First-principles data

Calculations on CuO2 (space group Pnnm) with r²SCAN+U+rVV10 yield an energy of formation of -0.39 eV/atom. Calculations on a (113)-oriented surface of Ga3 Mg3 Ni1 (space group C2/m) (ISPIN = 1) with DFT-r2SCAN yield a surface energy of 0.95 J/m2. With DFT-r2SCAN, we obtain for N2 Na1 Re1 (space group P6_3/mmc) an energy of formation of -0.50 eV/atom. Calculations on Gd2 Mg1 O6 Zr1 (space group P2_1/c) with DFT-HSE06 yield an energy of formation of -3.40 eV/atom. Calculations on a (010)-oriented surface of Cu2 Ni13 V3 (space group Cmmm) with RPBE yield an adsorption energy of O by RPBE of -0.05 eV, an adsorption energy of CO by RPBE of -1.49 eV and an adsorption energy of O less that of CO by RPBE of 1.44 eV. Calculations on NaNbO3 (space group P-1) with DFT-HSE06 yield a calculated band gap of 5.16 eV. Experimentally, NaNbO3 (Pbcm) has a band gap of 3.78 eV (295 K, spectroscopic ellipsometry). With r²SCAN+rVV10, we obtain for Ca2 Mn1 Mo7 Na1 O32 Sr5 (space group P-4) a volume of 13.8 Å³/atom. With DFT-HSE06, we obtain for Mg2Sn3O8 (space group P63mc) a calculated band gap of 3.96 eV. With r²SCAN+rVV10, we obtain for LiSnP (space group P63mc) a density of 3.93 g/cm³, an energy above competing phases of 53 meV/atom and a cohesive energy of 3.24 eV/atom. With DFT-r2SCAN, we obtain for the (31-1) surface of Li2HgAl2S5 (space group C2) a surface energy of 0.55 J/m2. With r²SCAN+rVV10, we obtain for Hg2ZnMnTe4 (space group I-42m) a largest atomic moment of 4.37 μB, a magnetisation of 0.00 T and a lead of parallel spins over the best other order of -12 meV per magnetic atom. With DFT-r2SCAN, we obtain for a (111)-oriented surface of Co3 Fe1 N4 (space group P-43m) a surface energy of 1.34 J/m2.